HSE06@PBE predicts that Zn3SSe2(11-20) (#156) (6.0-Å-thick slab) has an ionization potential of 6.6 eV.

LDA gives a freestanding sheet of Zn2PCl an ionization potential of 4.4 eV.

AM05 gives red copper oxide(111) (#224) (4.9-Å-thick slab) an ionization potential of 5.2 eV. In experiments on it, the ionisation energy is 5.54 eV (cuprite, simple cubic, (111) face, 300 K, photoemission with 6 eV laser light).

PW91 gives the (11-20) surface of Li2TaSbO6 (R-3) (10.4 Å film) an ionization potential of 7.2 eV.

PBEsol gives c-boron nitride(110) (7.7-Å-thick slab) an ionization potential of 6.6 eV.

rev-vdW-DF2 gives a freestanding sheet of ordered W0.5Mo0.5Te2 (#51) (N = 2 layers) an ionization potential of 5.0 eV.

PBEsol+D3(BJ) gives zinc monoxide(100) (#136) (8.3-Å-thick slab) an ionization potential of 5.8 eV. In the lab, ZnO (P63mc) shows an ionisation energy of 7.3 eV (n-type, photoelectric emission).

HSE06@PBE gives a freestanding sheet of PtPdSe2S2 (#7) (layer number N = 1) an ionization potential of 6.0 eV.

r²SCAN+D3(BJ)-ATM predicts that ordered Zr0.25Hf0.75O2(100) (#65) (10.3-Å-thick slab) has an ionization potential of 7.2 eV.

PBE+D3(BJ) predicts that a freestanding sheet of SnPtSe4 (#10) (N = 2 layers) has an ionization potential of 5.3 eV.

HSEsol gives B2 potassium iodide(110) (6.1-Å-thick slab) an ionization potential of 5.8 eV. Experimentally, KI (Fm-3m) has an ionisation energy of 7.3 eV (photoemission threshold).

r²SCAN+rVV10 predicts that a freestanding sheet of SnPtS4 (#10) (N = 2 layers) has an ionization potential of 6.4 eV.